DFT results

At the GW (G0W0@PBEsol) level, ordered Ge0.25Si0.75C (#156) (-1.5% equibiaxial strain in (0001), other strain components zero) shows a calculated band gap of 2.68 eV.
At the HSE06@PBE level, HfWO5 (C2) (+2.4% biaxial strain in the (100) plane) shows a calculated band gap of 4.12 eV.
According to GFN1-xTB (tight binding), ordered Ge0.1875Si0.8125 (#8) (+1.6% equibiaxial strain in (001), other strain components zero) has a calculated band gap of 0.40 eV.
At the r²SCAN+rVV10 level, SnSi2O6 (#5) shows a calculated band gap of 4.03 eV.
At the LDA level, In2AlGaO6 (R3) (+2.4% biaxial strain in the (0001) plane, other dimensions held) shows a calculated band gap of 1.29 eV.
According to HSE06@PBE, Al2O3 (#160) (uniaxial [0001] strain of +1.6%) has a calculated band gap of 5.71 eV. Experiment gives unstrained Al2O3 (phase not stated) a band gap of 8.86 eV (perpendicular).
According to vdW-DF, Nb2CSi (Pmmn) (on the lattice of Hf2CSi) has a calculated band gap of 0.00 eV.
According to AM05, ordered Mg0.25Cd0.25Zn0.5O (#6) (sheared by +4.5% between the [100] and [010] axes) has a calculated band gap of 0.72 eV.
At the PBEsol level, BaZrIn6 (#123) (uniaxial [001] strain of +1%) shows a calculated band gap of 0.00 eV.
At the optB88-vdW level, Na2PdC2 (P-3m1) (at 2.5 GPa) shows a calculated band gap of 0.81 eV. In the lab, Na2PdC2 (P-3m1) at ambient pressure shows a smallest direct gap of 2.09 eV (powder, diffuse reflectance).
According to r2SCAN, K2Al2SO3 (#166) has a calculated band gap of 3.43 eV.
According to PBE, Ga3AlP4 (R3m) (+1.2% biaxial strain in the (0001) plane) has a calculated band gap of 1.43 eV.